Simulation summary

Rb₃CuPb₄ (space group Pmmn) | r2SCAN+rVV10 | E_f: -0.22 eV atom⁻¹
cadmium hydroxide (space group Pna2₁) | r2SCAN+D4 | E_f: -1.16 eV atom⁻¹; vs experiment: Cd(OH)2 (P-3m1): formation enthalpy = -561.5 kJ/mol
DyMg₄ (space group P2₁/m), spin-restricted | PBE | E_f: -0.05 eV atom⁻¹
La₂NCl₃ (space group Ibam) | r2SCANh | E_f: -2.59 eV atom⁻¹
LuY(BO3)2 (space group P21/c) | PBE | E_f: -3.06 eV atom⁻¹
Cs2FeO(PO4) (space group Ama2) | r2SCAN+U | E_f: -2.22 eV atom⁻¹
lithium thioantimonate (space group P4̄3m) | PBE | E_f: -0.79 eV atom⁻¹
Hf₆SnBAs (space group P6̄) | r²SCAN | E_f: -0.63 eV atom⁻¹
Ba6Zn5Al2Si7 (space group P3m1) | r²SCAN | E_f: -0.37 eV atom⁻¹
TiRuAs (space group P31m) | r2SCAN+rVV10 | E_f: -0.79 eV atom⁻¹
rubidium lead trichloride (space group Cmmm) | r2SCAN+rVV10 | E_f: -1.73 eV atom⁻¹
Cu₄TiS₄ (space group R3m) | PBE | E_f: -0.62 eV atom⁻¹
trivanadium pentoxide (space group Cc) | r2SCAN+U | E_f: -2.52 eV atom⁻¹; vs experiment: V3O5 (P2/c): formation enthalpy = -1933 kJ/mol (298 K)
Na3NiCoMnO6 (space group Cm) | r2SCAN+U | E_f: -1.67 eV atom⁻¹
H₂SeO₄ (space group P2₁2₁2₁) | r2SCAN+D4 | E_f: -0.77 eV atom⁻¹; vs experiment: formation enthalpy = -130.23 kcal/mol, or -0.80676 eV/atom (298 K)
NaCo₂VO₆ (space group Cm) | r2SCAN+U | E_f: -1.67 eV atom⁻¹
AgFeCl₆ (space group P2₁/m) | r2SCAN+U+rVV10 | E_f: -0.60 eV atom⁻¹
KAgAu2Se2 (space group P3121) | HSE06 | E_f: -0.51 eV atom⁻¹
LaTeI (space group Pnma) | r2SCAN+rVV10 | E_f: -1.76 eV atom⁻¹
potassium sulfide (space group Fm3̄m) | r2SCAN+rVV10 | E_f: -1.27 eV atom⁻¹; vs experiment: formation enthalpy = -380.6 kJ/mol (powder, 298.15 K, National Bureau of Standards selected value from evaluated thermochemical measurements)
H2O (space group P42nm) | r2SCAN+rVV10 | E_f: -1.06 eV atom⁻¹; vs experiment: H2O (ice, P63/mmc): formation enthalpy = -1.02 eV/atom (273 K, at 0 C, from gaseous H2 and O2)
LiMgSbO₄ (space group C2/m) | r²SCAN | E_f: -2.10 eV atom⁻¹
NaMn2O4 (space group P4122) | r²SCAN | E_f: -2.02 eV atom⁻¹
stannite-type Cu₂CoSiS₄ | r²SCAN | E_f: -0.56 eV atom⁻¹
SrTi(BO₃)₂ (space group R3̄c) | r²SCAN | E_f: -3.05 eV atom⁻¹
La2CoVO6 (space group P-1) | r2SCAN+U | E_f: -2.99 eV atom⁻¹
FeF₆ (space group R3̄) | r2SCAN+U | E_f: -1.39 eV atom⁻¹
fluorite calcium fluoride | r2SCAN+rVV10 | E_f: -4.29 eV atom⁻¹; vs experiment: formation enthalpy = -1228 kJ/mol (298 K)
KLiMn₂P₂ (space group P4/nmm) | r²SCAN | E_f: -0.73 eV atom⁻¹
PbPdBr6 (space group P42/m) | r2SCAN+rVV10 | E_f: -0.59 eV atom⁻¹
Ta₄VAs₃P₂ (space group P6₃/mmc) | r²SCAN | E_f: -0.78 eV atom⁻¹
Na₈UP (space group P4/nmm) | r²SCAN | E_f: -0.21 eV atom⁻¹